Computed values

Zn10SSe8Te in Cm, -1% biaxial strain in the (001) plane
functional: GGA-PBEsol
lattice constant a: 28.17 Å
b-axis length: 3.965 Å
c: 8.068 Å
mass density: 5.378 g cm⁻³
average nearest-neighbour interatomic distance: 2.416 Å
minimum first-shell distance around Te: 2.553 Å

CsLaNb2O7 in P4/mmm, +2.25% uniaxial strain along [001]
functional: GGA-PBEsol
lattice constant a: 3.863 Å
c: 11.50 Å
mass density: 5.511 g cm⁻³
average nearest-neighbour interatomic distance: 2.105 Å
minimum first-shell distance around La: 2.674 Å
maximum distance from La to its first-shell neighbors: 2.732 Å
measured: unstrained CsLaNb2O7 (P4/mmm): a = 3.908, c = 11.16 Å (296 K, diffraction)

Sr2HfSnO6 (strontium hafnium tin oxide) in P4/mmm, at 2.5 GPa
functional: GGA-PBEsol
lattice constant a: 5.729 Å
c: 4.075 Å
mass density: 7.058 g cm⁻³
average nearest-neighbour interatomic distance: 2.195 Å
average distance from the Hf site to its 6 nearest neighbors: 2.031 Å

HfTi4Se10 in P-3m1, at 6 GPa
functional: PBE+D3(BJ)
lattice constant a: 3.430 Å
c: 28.13 Å
mass density: 6.718 g cm⁻³
average nearest-neighbour interatomic distance: 2.532 Å
minimum first-shell distance around Hf: 2.607 Å
maximum distance from Hf to its first-shell neighbors: 2.607 Å

TiTaSi4 (titanium tantalum silicide) in F222, +1.5% uniaxial strain along [100]
functional: r²SCAN
lattice constant a: 4.859 Å
b-axis length: 8.294 Å
c: 8.559 Å
mass density: 6.570 g cm⁻³
average nearest-neighbour interatomic distance: 2.538 Å
minimum first-shell distance around Ta: 2.587 Å

NaC (sodium carbide) in I4_1/acd
functional: GGA-PBEsol
lattice constant a: 6.718 Å
c: 12.50 Å
mass density: 1.649 g cm⁻³
average nearest-neighbour interatomic distance: 1.927 Å
measured: a = 6.752, c = 12.637 Å (10 K, powder X-ray diffraction), density = 1.575 g/cm³ (288 K)

Li2NiMn3O8 in R-3m, -1% biaxial strain in the (0001) plane
functional: GGA-PBE
remark: not the ground state
lattice constant a: 5.713 Å
c: 14.60 Å
mass density: 4.410 g cm⁻³
average nearest-neighbour interatomic distance: 1.922 Å
minimum first-shell distance around Mn: 1.904 Å
maximum distance from Mn to its first-shell neighbors: 1.941 Å

NdNiPdAl3 intermetallic in P6_3/mmc, -1% biaxial strain in the (0001) plane
functional: GGA-PBEsol
lattice constant a: 5.303 Å
c: 8.206 Å
mass density: 6.487 g cm⁻³
average nearest-neighbour interatomic distance: 2.643 Å
minimum first-shell distance around Ni: 2.560 Å
maximum distance from Ni to its first-shell neighbors: 2.560 Å

In4Se3S in Cm, -3% biaxial strain in the (100) plane
functional: PBE+D3(BJ)
lattice constant a: 17.03 Å
b-axis length: 3.879 Å
c: 6.715 Å
mass density: 5.500 g cm⁻³
average nearest-neighbour interatomic distance: 2.589 Å
minimum first-shell distance around Se: 2.624 Å

Ta3W2C5 (tantalum tungsten carbide) in Immm, -1% biaxial strain in the (001) plane
functional: GGA-PBE
lattice constant a: 3.096 Å
b-axis length: 4.389 Å
c: 15.85 Å
mass density: 14.97 g cm⁻³
average nearest-neighbour interatomic distance: 2.195 Å
minimum first-shell distance around W: 2.195 Å

Mo2PS2 in R-3m, at 3 GPa
functional: PBE+D3(BJ)
lattice constant a: 3.100 Å
c: 27.33 Å
mass density: 6.284 g cm⁻³
average nearest-neighbour interatomic distance: 2.388 Å
minimum first-shell distance around S: 2.349 Å
maximum distance from S to its first-shell neighbors: 2.349 Å

CrTaSe4, sheet, -0.8% uniaxial strain along a shortest lattice vector
functional: GGA-PBEsol
lattice constant a: 3.418 Å
b-axis length: 5.864 Å
average nearest-neighbour interatomic distance: 2.495 Å
thickness between the outermost atoms: 3.227 Å
minimum first-shell distance around Ta: 2.553 Å
maximum distance from Ta to its first-shell neighbors: 2.572 Å